Al4SeS3Cl4 (P1) was studied in r2SCAN+D3(BJ), where its mean atomic volume equals 24.4 Å³ per atom.
Within r2SCAN+rVV10, ScIn3O6 (R3) is found to have a mean atomic volume of 12.4 Å³ per atom.
Sc2HfN2 (R-3m) was studied in r2SCAN+rVV10+SOC, where its mean atomic volume equals 14.1 Å³ per atom.
Within hybrid DFT (HSE06), MgHfF6 (R-3) is found to have a mean atomic volume of 15.9 Å³ per atom.
Within r2SCAN+rVV10, AgInSe2 (R-3m) is found to have a mean atomic volume of 22.2 Å³ per atom. When AgInSe2 (I-42d) is measured, the volume is 27.27 Å³/atom (diffraction).
Ba4Hf3ZrO12 (P4/mmm) was studied in LAK, where its mean atomic volume equals 14.9 Å³ per atom.
Within DFT-LDA, GaAl3As4 (P3m1) is found to have a mean atomic volume of 22.3 Å³ per atom.
Within PET-OMAD-S+D3(BJ) (machine-learned potential), beryllium hydride (I-42d) is found to have a mean atomic volume of 7.1 Å³ per atom. Experimentally, BeH2 (Ibam) has a volume of 8.09 Å³/atom (diffraction).
InB3N4 (Cm) was studied in hybrid DFT (HSE06), where its mean atomic volume equals 8.6 Å³ per atom.
Within SevenNet-l3i5 (machine-learned potential), Cd3Al3Sb3SO2 (Cm) is found to have a mean atomic volume of 24.3 Å³ per atom.
Mg2Cd3S5 (R3m) was studied in DFT (PBEsol), where its mean atomic volume equals 23.8 Å³ per atom.
Within rigid-ion Morse (force field), magnesium titanate perovskite (Pnma) is found to have a mean atomic volume of 10.1 Å³ per atom. Experiment gives MgTiO3 (R-3) a volume of 10.26 Å³/atom (diffraction).
Within DFT (r2SCAN), Mg3Hf2ZrIr3In3 (Imm2) is found to have a mean atomic volume of 17.8 Å³ per atom.
Sc2Al3AgSe8 (Imm2) was studied in rev-vdW-DF2, where its mean atomic volume equals 23.7 Å³ per atom.
Within PET-OMat-S (machine-learned potential), Ag4RhNi (I422) is found to have a mean atomic volume of 16.9 Å³ per atom.
Within BEEF-vdW, CsLiGeF6 (P312) (-3% biaxial strain in the (0001) plane) is found to have a mean atomic volume of 17.1 Å³ per atom.
ScTiCu2 (Pmma) was studied in SevenNet-l3i5 (machine-learned potential) (remark: doubtful), where its mean atomic volume equals 16.0 Å³ per atom.
Within DFT (PBEsol), Al2GaSbAs2 (P1) is found to have a mean atomic volume of 24.7 Å³ per atom.
Within DFT (PBEsol), gamma′-trinickel aluminide (Pm-3m) (+1.6% biaxial strain in the (001) plane) is found to have a mean atomic volume of 11.0 Å³ per atom.
Hg4Zn4Se7S (P1) was studied in MACE-MPA-0 (machine-learned potential), where its mean atomic volume equals 26.6 Å³ per atom.
YZrCu2Ga2 (P-6m2) was studied in hybrid DFT (HSE06), where its mean atomic volume equals 18.1 Å³ per atom.
Within DFT (PBEsol), tantalum monohydride (Cccm) is found to have a mean atomic volume of 10.0 Å³ per atom.
YNi2Si2 (I4/mmm) (-2% biaxial strain in the (110) plane) was studied in DFT (r2SCAN), where its mean atomic volume equals 14.5 Å³ per atom. When unstrained YNi2Si2 (I4/mmm) is measured, the volume is 14.97 Å³/atom (diffraction).
WTlOI4 (C2/m) was studied in rVV10, where its mean atomic volume equals 31.7 Å³ per atom.
TiRhAl5 (P4/mmm) was studied in DFT (r2SCAN), where its mean atomic volume equals 16.0 Å³ per atom.
Within MACE-MPA-0+D3(BJ) (machine-learned potential), RbK2LaBr6 (R3) is found to have a mean atomic volume of 40.9 Å³ per atom.
BaPdSb2 (Cmcm) was studied in DFT (PBEsol), where its mean atomic volume equals 27.4 Å³ per atom.
La2AsN (P4/mmm) was studied in hybrid DFT (HSE06), where its mean atomic volume equals 24.5 Å³ per atom.
Within HISS, Au4Si (Im-3m) is found to have a mean atomic volume of 19.4 Å³ per atom.
AlB2-type ZrB2 (P6/mmm) was studied in DFT-LDA, where its mean atomic volume equals 9.9 Å³ per atom. In the lab, it shows a volume of 10.18 Å³/atom (diffraction).
Within SevenNet-0 (machine-learned potential), CoNiZn2 (P4/mmm) (remark: doubtful: it relaxed to a cell whose proportions differ from the given one's by over 8%) is found to have a mean atomic volume of 12.0 Å³ per atom.
silicon carbide (Imm2) (+0.8% biaxial strain in the (100) plane) was studied in GFN1-xTB (tight binding), where its mean atomic volume equals 11.7 Å³ per atom. In the lab, unstrained SiC (R3m) shows a volume of 10.33 Å³/atom (diffraction).